DFT results

At the DFT (r2SCAN) level, Zr3Ga2N2 in P-6m2 shows a magnetization M of 0.00 Bohr magnetons per atom.
According to DFT (r2SCAN), a neutral O vacancy in CuMgWMoO8 in P-1 (O-rich) has an energy of formation of 2.15 eV.
At the r2SCAN+U level, the copper aluminum oxide CuAl₃O₆ in Cm, #8 shows a volume of 9.6 Å³/atom.
According to r2SCAN+rVV10, TeSe₃ in P3₁21, #152 has a volume of 28.4 Å³/atom.
According to hybrid DFT (HSE06), RbCu2PaS4 in C2/m has a ΔHf of -1.31 eV/atom.
According to first-order quasi-harmonic phonons in HSE06 (with r2SCAN's k-mesh correction), calcite-type InBO₃ has a mean atomic volume at room temperature from the HSE06 hybrid functional with lattice vibrations included of 10.58 Å³/atom, a HSE06 share of the thermal expansion from γ > 0 modes offset by γ < 0 modes at room temperature of 1 %, a coefficient of thermal expansion αa at room temperature calculated with the HSE06 hybrid functional of 1.5 ppm/K, a HSE06 αb at room temperature of 1.5 ppm/K, a HSE06 linear thermal expansivity parallel to c at room temperature of 12.2 ppm/K and a lowest principal CTE at room temperature (HSE06) of 1.5 ppm/K. In experiments on it, the volume is 10.36 Å³/atom (296 K, diffraction).
According to DFT (r2SCAN), a (112̄0)-oriented surface of Mg-Cu-Zn compound Mg₂CuZn₃ in R3̄m, #166 has an E_surf of 1.27 J m⁻².
At the HSEsol level, Cu11Hg6CdSn5BTe24 in P1 shows a crystal density of 6.80 g cm⁻³.
According to r2SCAN+rVV10, Bi14SnTcAs8S12 in P3m1 has a volume of 25.9 Å³/atom.
At the DFT (r2SCAN) level, the silver tungsten oxide AgWO₄ in P1̄, #2 shows a ΔHf of -1.57 eV/atom.
At the DFT (r2SCAN) level, a (112)-oriented surface of Ba₄Nd₂Cu₅TaO₁₄ in P4/mmm, #123 shows a WF of 4.25 eV.
At the DFT (r2SCAN) level, a (201)-oriented surface of strontium ruthenium oxide SrRu₂O₄ in P2₁/m, #11 shows an E_surf of 1.09 J m⁻².